Task: estimate the DFT-HSE06 result for InAlP<sub>2</sub> (space group C2/m).
Answer: volume 18.2 Å³ per atom

Task: estimate the MACE-MPA-0 (machine-learned potential) result for Ag4CuAu3As4 (space group I-42m).
Answer: volume 19.1 Å³ per atom

Q: What does DFT-r2SCAN give for NbNi<sub>2</sub> (space group P6/mmm)?
A: The volume is 12.8 Å³ per atom.

Task: estimate the DFT-PBEsol result for BaMgAu<sub>2</sub>Sn (space group F222).
Answer: volume 24.9 Å³ per atom

Q: What does PET-OMat-S+D3(BJ) (machine-learned potential) give for BaTiNb2O8 (space group P-3m1) (-3% uniaxial strain along [11-20])?
A: The volume is 17.1 Å³ per atom.

Q: What does DFT-r2SCAN give for RhNa₂CsCl₆ (space group #148) (at 2 GPa)?
A: The volume is 27.5 Å³ per atom.

Task: estimate the DFT-r2SCAN result for SrInClBr<sub>2</sub> (space group P2<sub>1</sub>/m) (+2.4% isotropic strain within the (001) plane).
Answer: volume 35.3 Å³ per atom

Q: What does mBEEF give for cubic niobium carbide?
A: The volume is 11.1 Å³ per atom.
Experimentally, it has a volume of 11.16 Å³/atom (diffraction).

Q: What does DFT (LDA) give for Mg<sub>5</sub>Cu (space group P-62m)?
A: The volume is 18.8 Å³ per atom.

Q: What does r2SCAN+SOC give for L11-ordered AuCu?
A: The volume is 14.7 Å³ per atom.
Experiment gives AuCu (P4/mmm) a volume of 14.39 Å³/atom (diffraction).

Task: estimate the PET-OMAD-S (machine-learned potential) result for Al<sub>3</sub>PAs<sub>2</sub> (space group P3m1) (P = 3 GPa).
Answer: volume 21.2 Å³ per atom

Task: estimate the MS1 result for WAl (space group I4<sub>1</sub>/amd).
Answer: volume 15.0 Å³ per atom

Task: estimate the rVV10 result for PdGeSe<sub>4</sub> (space group P2/m).
Answer: volume 23.0 Å³ per atom

Q: What does HSEsol give for Mg<sub>2</sub>HgZn<sub>3</sub>Se<sub>6</sub> (space group P3m1)?
A: The volume is 24.5 Å³ per atom.

Q: What does PET-OMat-S (machine-learned potential) give for TlFeB<sub>2</sub>O<sub>6</sub> (space group R-3) (remark: not the ground state)?
A: The volume is 10.6 Å³ per atom.

Q: What does PET-OMat-S (machine-learned potential) give for ZnYPd<sub>2</sub> (space group P4/mmm)?
A: The volume is 18.1 Å³ per atom.

Task: estimate the DFT-PBEsol result for Ag2NaInI4 (space group P2/m).
Answer: volume 31.2 Å³ per atom

Task: estimate the DFT-PBEsol result for L10 VPt (+1% isotropic strain within the (001) plane).
Answer: volume 14.0 Å³ per atom
As measured, unstrained VPt (P4/mmm) has a volume of 14.08 Å³/atom (diffraction).

Task: estimate the DFT (LDA) result for Sr<sub>2</sub>SnAgN (space group P4/mmm).
Answer: volume 23.2 Å³ per atom

Q: What does DFT-r2SCAN give for ZnPb<sub>2</sub>HgS<sub>4</sub> (space group P-42m)?
A: The volume is 28.4 Å³ per atom.

Q: What does HSE06+D3 give for bromine monochloride (BrCl) (space group Cmcm) (+1% isotropic strain within the (100) plane)?
A: The volume is 33.2 Å³ per atom.

Task: estimate the rVV10 result for LaH<sub>2</sub>I (space group P-3m1).
Answer: volume 21.1 Å³ per atom

Q: What does DFT (LDA) give for Tl<sub>2</sub>Ag<sub>2</sub>SeTe (space group P-6m2)?
A: The volume is 25.1 Å³ per atom.

Q: What does AM05 give for CoPt<sub>3</sub>Si<sub>8</sub> (space group Pm-3m)?
A: The volume is 14.9 Å³ per atom.